Mg$_2$AuGe (#216) by PET-OMat-S (machine-learned potential) -> atomic volume 19 Å³/atom
trigonal Te (P3221), +0.8% uniaxial strain along [11-20] by PET-OMat-S (machine-learned potential) (remark: doubtful: it relaxed to a cell whose proportions differ from the given one's by over 8%) -> atomic volume 35 Å³/atom [observed: unstrained Te (P3121): volume = 34.00 Å³/atom (diffraction)]
Hf$_3$GeO$_8$ (#115), external pressure of 12 GPa by DFT-PBE -> atomic volume 10 Å³/atom
SnSiO4 (P2), -3% uniaxial strain along [010] by DFT-PBEsol -> atomic volume 14 Å³/atom
Mn$_2$SbAs (#187) by RPBE -> atomic volume 19 Å³/atom
NbMoN$_2$ (#164), -2% uniaxial strain parallel to [0001] by DFT-PBE -> atomic volume 10 Å³/atom
Ga$_4$PAs$_3$ (#7) by GFN1-xTB (tight binding) -> atomic volume 24 Å³/atom
SrRuO3 (Imma) by DFT-r2SCAN -> atomic volume 12 Å³/atom [observed: SrRuO3 (Pnma): volume = 12.08 Å³/atom (diffraction)]
TlScF$_4$ (#123) by DFT-PBEsol -> atomic volume 18 Å³/atom
2H-Ag, -1% uniaxial strain parallel to [0001] by DFT-PBE -> atomic volume 18 Å³/atom [observed: unstrained Ag (P63/mmc): volume = 17.81 Å³/atom (diffraction)]
Sn$_4$Cd$_2$Se$_3$Te$_3$ (#10), external pressure of 4 GPa by PET-MAD-S 1.6 (machine-learned potential) -> atomic volume 27 Å³/atom
T2-MgAl$_2$C$_2$ (#164) by DFT-PBE -> atomic volume 12 Å³/atom [observed: volume = 11.49 Å³/atom (298 K, diffraction)]
TiVO$_4$ (#31) by DFT-PBE -> atomic volume 11 Å³/atom
C11b WSi$_2$ by MACE-MPA-0 (machine-learned potential) -> atomic volume 14 Å³/atom [observed: volume = 13.48 Å³/atom (diffraction)]
KLiNb$_2$O$_6$ (#160), biaxially strained by -1.6% in the (0001) plane by PET-OMat-S (machine-learned potential) -> atomic volume 17 Å³/atom
LaAgSb2 (P4/nmm) by SevenNet-l3i5 (machine-learned potential) -> atomic volume 27 Å³/atom
Li$_2$HfO$_3$ (#12), biaxially strained by +3% in the (001) plane by DFT-PBEsol -> atomic volume 11 Å³/atom
Sn$_5$Si$_9$ (#160), +2.4% uniaxial strain parallel to [11$\bar{2}$0] by PET-OMAD-S (machine-learned potential) -> atomic volume 25 Å³/atom
Ga$_4$TeSe$_2$S (#156), P3m1 site ordering, fraction of unlike pairs = 0% by PBEsol+D3(BJ) -> atomic volume 24 Å³/atom
Hf2BO (R-3m) by DFT-PBE -> atomic volume 13 Å³/atom
Sr$_2$TiSnO$_6$ (#123) by DFT-PBEsol -> atomic volume 13 Å³/atom
LiCr$_3$Al$_8$O$_{17}$ (#8) by PBE+U -> atomic volume 11 Å³/atom
erniggliite (Tl$_2$As$_2$SnS$_6$) by DFT-PBE -> atomic volume 27 Å³/atom [observed: volume = 25.17 Å³/atom (diffraction)]
MgHgSeTe (#160), -1.5% uniaxial strain parallel to [1$\bar{1}$00] by MACE-MPA-0 (machine-learned potential) -> atomic volume 32 Å³/atom
Li$_2$Nb$_4$O$_{11}$ (#12) by SevenNet-0+D3(BJ) (machine-learned potential) -> atomic volume 13 Å³/atom
Cd2SSe (R3m) by SevenNet-l3i5+D3(BJ) (machine-learned potential) -> atomic volume 27 Å³/atom
B2 FeCo by DFT (LDA) -> atomic volume 11 Å³/atom [observed: volume = 11.66 Å³/atom (diffraction)]
CsCu2I3 (Cmcm) by SevenNet-0 (machine-learned potential) (remark: doubtful: it relaxed to a cell whose proportions differ from the given one's by over 8%) -> atomic volume 39 Å³/atom [observed: volume = 34.94 Å³/atom (diffraction)]
TaTe$_4$ (#124) by DFT-r2SCAN -> atomic volume 30 Å³/atom [observed: TaTe4 (P4cc): volume = 28.89 Å³/atom (diffraction)]
VW$_4$Si$_{10}$ (#139), biaxially strained by -1% in the (100) plane by DFT-PBE -> atomic volume 13 Å³/atom
GaAl3N4 (P-43m), at 4 GPa by CHGNet 0.3.0 (machine-learned potential) -> atomic volume 11 Å³/atom
NbSnSSe$_3$ (#156) by r2SCAN+rVV10 -> atomic volume 23 Å³/atom